Simulation summary

Task: estimate the r²SCAN+D3(BJ)+SOC result for a neutral Se vacancy (site 2 of 7) in HfZr4Se7Te3 [P3m1] (45-atom cell).
Answer: density of states within about 0.4 eV of the Fermi level 0.317 states/eV per atom

Q: What does PET-MAD-S 1.6 (machine-learned potential) give for a silicon substitutional on germanium in Cu2GeSe3 [P31m, #157] (1 out of 6)?
A: The substitution energy is -0.28 eV.

Q: What does GAM give for the (11-20) surface of Ni3N [P6322] (6.8 Å film) (remark: doubtful: it includes the strain energy of another functional's geometry)?
A: The surface energy is 1.56 J/m².

Q: What does MACE-MPA-0 (machine-learned potential) give for a neutral hydrogen interstitial defect in Ta13W3 [Amm2, #38] (supercell of 32 atoms, under tungsten-rich conditions)?
A: The defect formation energy is -0.51 eV.

Task: estimate the SG4 result for Al substituting for Si in Ag2In2SiS6 [Cc] (1 in 4) (remark: doubtful: it includes the strain energy of another functional's geometry).
Answer: substitution energy 0.46 eV

Task: estimate the rVV10 result for a niobium substitutional on hafnium (site 2 of 4) in Hf4SnS3Se7 [P3m1, #156] (1 out of 12) (remark: doubtful: the moment doesn't fit the electron count, so bands are partly filled on this k-mesh).
Answer: net spin moment of the cell 0.625 μB and largest spin moment on one atom 0.387 μB

Q: What does PBEsol give for the (010) surface of TlTaSe3 [Pnma] (7.2 Å film)?
A: The theoretical smallest direct gap is 1.413 eV.

Q: What does r2SCAN give for cubic TiS2 [Fd-3m, #227]?
A: The volume is 19.7 Å³ per atom.
As measured, TiS2 (C2/m) has a volume of 39.12 Å³/atom (diffraction).

Q: What does r2SCAN give for the (100) face of CsCu2Cl2I [P21/m, #11] (14.1 Å slab)?
A: The surface energy is 0.15 J/m².

Q: What does r2SCAN give for a neutral titanium vacancy in Ti2TaAl9 [Fmmm, #69] (periodic cell with 36 atoms)?
A: The density of states within about 0.4 eV of the Fermi level is 0.327 states/eV per atom.

Q: What does EAM (force field) give for Zr4PtCu [P4/mmm]?
A: The elastic constant C44 is 61.46 GPa, the Poisson's ratio (Hill average) is 0.369, the longitudinal speed of sound in a polycrystal is 4.318 km/s, the transverse speed of sound in a polycrystal is 1.968 km/s and the elastic Debye temperature is 244.5 K.

Task: estimate the r2SCAN result for a neutral O vacancy (site 3 of 3) in Sr2Zn3O5 [Immm] (50-atom cell).
Answer: mean outward shift of the defect site's first shell of neighbours -0.111 Å and largest shift of a host atom 0.249 Å

Task: estimate the r2SCAN result for a cadmium substitutional on niobium in Heusler NbCo2Al (1 out of 8).
Answer: lattice constant a 5.930 Å, mean distance from the doped site to its 8 nearest neighbours 2.649 Å and change in volume per atom -0.017 %

Q: What does r2SCAN give for a sheet of AsP3 (remark: doubtful)?
A: The electron affinity is 3.97 eV.

Q: What does r2SCAN give for Ir2NiRu5Cu4 [Cm, #8]?
A: The density of states within about 0.4 eV of the Fermi level is 0.939 states/eV per atom.

Q: What does r2SCAN give for TiV2NbO8 [Pm, #6]?
A: The density of states within about 0.4 eV of the Fermi level is 0.265 states/eV per atom, the spin polarisation near the Fermi level is 69.42 % and the largest spin moment on one atom is 1.149 μB.

Task: estimate the r2SCAN result for a (100) slab of Zr2ZnAl (~11 Å slab cut parallel to the {110} planes of the tetragonal parent structure).
Answer: work function 3.84 eV

Q: What does HSE06 give for an arsenic substitutional on phosphorus (8-fold site) in K2P3 [Fmmm, #69] (doped with 3.33% arsenic)?
A: The theoretical widest gap near the Fermi level is 1.310 eV and the theoretical gap between filled and empty levels is 1.310 eV.

Task: estimate the BEEF-vdW result for Ni2GaGeO6 [R3, #146].
Answer: density of states within about 0.4 eV of the Fermi level 0.235 states/eV per atom, spin polarisation near the Fermi level 94.15 % and largest spin moment on one atom 1.227 μB

Q: What does PBEsol give for La3Tl4Sn2 [C2/m, #12]?
A: The density of states within about 0.4 eV of the Fermi level is 0.356 states/eV per atom.

Task: estimate the r²SCAN+rVV10 result for a manganese substitutional on copper in LuCuAs2 [P4/nmm, #129] (1 out of 8) (remark: doubtful: it includes the strain energy of another functional's geometry).
Answer: substitution energy -0.49 eV

Task: estimate the DD-r²SCANH result for a neutral sulfur vacancy (3-fold site) in RbPS3 [Immm, #71] (periodic cell with 40 atoms).
Answer: theoretical widest gap near the Fermi level 4.115 eV and theoretical gap between filled and empty levels 4.115 eV

Q: What does r2SCAN give for LaPt2Zn4 [P42/mnm, #136]?
A: The lattice constant a is 7.623 Å, the lattice constant c is 4.234 Å, the density is 10.67 g/cm³, the mean distance to the nearest neighbour is 2.646 Å and the shortest distance between two atoms is 2.585 Å.

Task: estimate the r2SCAN result for a magnesium substitutional on copper (site 5 of 5) in Pt4NiCu11 [Fmmm, #69] (1 out of 22).
Answer: lattice constant a 7.389 Å, lattice constant b 7.364 Å, lattice constant c 14.77 Å, mean distance from the doped site to its 12 nearest neighbours 2.651 Å and change in volume per atom 1.045 %

Task: estimate the r2SCAN result for a (100) slab of Cu8Al (~8 Å thick ({110} of the parent cubic lattice), outermost Cu replaced by Ag) (remark: doubtful).
Answer: density of states within about 0.2 eV of the Fermi level 0.295 states/eV per atom

Q: What does HSE06 give for a germanium substitutional on arsenic (site 2 of 3) in In6N2PAs3 [P1, #1] (1 out of 6)?
A: The theoretical gap between filled and empty levels is 0.000 eV.

Q: What does SevenNet-l3i5+D3(BJ) (machine-learned potential) give for In2SeS4 [C2/m, #12]?
A: The energy of formation is -0.38 eV per atom.

Task: estimate the r2SCAN result for Cs2LiCrI6 [P-3m1, #164].
Answer: largest spin moment on one atom 3.196 μB

Task: estimate the PBEsol result for a (110) slab of VNi (slab thickness ca. 9 Å, Miller indices {100} referred to the underlying cubic lattice).
Answer: density of states within about 0.2 eV of the Fermi level 1.277 states/eV per atom

Task: estimate the r2SCAN result for TiNi4 [I4/m, #87].
Answer: lattice constant a 5.639 Å, lattice constant c 3.550 Å, density 8.315 g/cm³, mean distance to the nearest neighbour 2.453 Å and mean distance from Ti to its 12 nearest neighbours 2.533 Å

Task: estimate the r2SCAN result for U2BiN2 [I4/mmm, #139].
Answer: theoretical band gap 0.00 eV

Task: estimate the r²SCAN+D3(BJ) result for a sheet of TaSiTe [P4/nmm] (2 layers).
Answer: density of states within about 0.2 eV of the Fermi level 0.393 states/eV per atom